Calculated properties

formula, symmetry, system, functional, result, experiment
BaMg2Pt, R3m, -, SCAN, average DOS within approximately ±0.2 eV of the Fermi level 0.577 states/eV per atom; average electron speed at the Fermi level 4.830 10⁵ m/s, -
BaPdSiGe₂, I4mm, +1% biaxial strain in the (100) plane, r2SCAN+SOC, average DOS within approximately ±0.2 eV of the Fermi level 0.379 states/eV per atom; strain-induced change in total energy 1.593 meV atom⁻¹; average in-plane stress (tensile positive) 1.186 GPa, -
BaAg₂Sn₂, I4/mmm, +1.5% biaxial strain in the (100) plane, optB88-vdW, average DOS within approximately ±0.2 eV of the Fermi level 0.392 states/eV per atom; strain-induced change in total energy 3.576 meV atom⁻¹; average in-plane stress (tensile positive) 1.257 GPa, -
Ti3CN2, I4/mmm, -, DFT-PBEsol, average DOS within approximately ±0.2 eV of the Fermi level 0.346 states/eV per atom; arithmetic mean of the Voigt and Reuss shear moduli 206.8 GPa; aggregate Young's modulus Y (VRH) 500.6 GPa; elastic constant C11 554.9 GPa; elastic constant C12 191.1 GPa; elastic constant C13 130.4 GPa, -
Ta₂AlC MAX phase, P6₃/mmc, -, DFT (r2SCAN), average DOS within approximately ±0.2 eV of the Fermi level 0.316 states/eV per atom, -
SrAlLaIn, P4mm, -, DFT-PBEsol, average DOS within approximately ±0.2 eV of the Fermi level 0.700 states/eV per atom; arithmetic mean of the Voigt and Reuss shear moduli 22.33 GPa; aggregate Young's modulus Y (VRH) 56.66 GPa; elastic constant C11 54.83 GPa; elastic constant C12 29.50 GPa; elastic constant C13 36.50 GPa, -
GaAuBi₂, R3m, at 6 GPa, hybrid DFT (HSE06), average DOS within approximately ±0.2 eV of the Fermi level 0.298 states/eV per atom; average electron speed at the Fermi level 9.379 10⁵ m/s, -
AlB2-type CrB₂, -, +0.75% biaxial strain in the (11-20) plane, DFT (r2SCAN), average DOS within approximately ±0.2 eV of the Fermi level 0.394 states/eV per atom; average electron speed at the Fermi level 3.257 10⁵ m/s; spin polarisation of the electronic states near the Fermi level 66.91 %; maximum local spin moment 2.118 μ_B; strain-induced change in total energy 1.459 meV atom⁻¹; average in-plane stress (tensile positive) 3.986 GPa, "unstrained CrB2 (hexagonal C32 (AlB2-type), P6/mmm): ordered moment 0.5 μB (single crystal, for Cr, neutron scattering)"
ZrCoZn, Cmcm, "+1.6% uniaxial strain along [001], other dimensions held", HISS, average DOS within approximately ±0.2 eV of the Fermi level 0.393 states/eV per atom; strain-induced change in total energy 2.916 meV atom⁻¹; axial stress under uniaxial loading (tensile positive) 3.784 GPa, -
Zr₂InS₄, P2/m, -, SG4, average DOS within approximately ±0.2 eV of the Fermi level 0.318 states/eV per atom, -
Heusler VNi₂Ga, -, -, r2SCAN+SOC, average DOS within approximately ±0.2 eV of the Fermi level 0.767 states/eV per atom, -
Pb4GeSn3, Amm2, "-2.4% biaxial strain in the (010) plane, other dimensions held", r2SCAN+SOC, average DOS within approximately ±0.2 eV of the Fermi level 0.108 states/eV per atom; strain-induced change in total energy 11.61 meV atom⁻¹; average in-plane stress (tensile positive) -2.228 GPa, -
InAlTe2, R-3m, -, TASK, average DOS within approximately ±0.2 eV of the Fermi level 0.142 states/eV per atom, -
AgAuS₂, C2/m, +1% uniaxial strain along [100], r2SCAN+D3(BJ), average DOS within approximately ±0.2 eV of the Fermi level 0.090 states/eV per atom; strain-induced change in total energy 0.153 meV atom⁻¹; axial stress under uniaxial loading (tensile positive) 0.244 GPa, -
Ca₂PdAu, Fm3̄m, "+1% biaxial strain in the (110) plane, other dimensions held", WC, average DOS within approximately ±0.2 eV of the Fermi level 0.460 states/eV per atom; average electron speed at the Fermi level 6.903 10⁵ m/s, -
ScCo₃B, Pm3̄m, -, r2SCAN+SOC, average DOS within approximately ±0.2 eV of the Fermi level 0.434 states/eV per atom; maximum local spin moment 0.531 μ_B; maximum absolute local orbital moment 0.028 μ_B, -
Pd₂CuSn₄, R3̄m, "+1.6% biaxial strain in the (10-10) plane, other dimensions held", hybrid DFT (HSE06), average DOS within approximately ±0.2 eV of the Fermi level 0.298 states/eV per atom; strain-induced change in total energy 6.231 meV atom⁻¹; average in-plane stress (tensile positive) 2.881 GPa, -
VAl₂, P6/mmm, -, hybrid DFT (HSE06), average DOS within approximately ±0.2 eV of the Fermi level 0.687 states/eV per atom; average electron speed at the Fermi level 2.790 10⁵ m/s, -
TaNb₂Si₂C₅, P3m1, -, DFT (LDA), average DOS within approximately ±0.2 eV of the Fermi level 0.340 states/eV per atom, -
CaY₂AlO, P4/mmm, -, LAK, average DOS within approximately ±0.2 eV of the Fermi level 0.417 states/eV per atom, -
LaIrSb, P6₃/mmc, -, HSEsol+SOC, average DOS within approximately ±0.2 eV of the Fermi level 0.836 states/eV per atom, -
ZrTaGa, P4/nmm, -, HSE12s, average DOS within approximately ±0.2 eV of the Fermi level 0.611 states/eV per atom, -
Cu2HfP2, P-3m1, at 4 GPa, hybrid DFT (HSE06), average DOS within approximately ±0.2 eV of the Fermi level 0.076 states/eV per atom, -
Sc₂FeAuC, P4/mmm, at 4 GPa, DFT (r2SCAN), average DOS within approximately ±0.2 eV of the Fermi level 0.593 states/eV per atom, -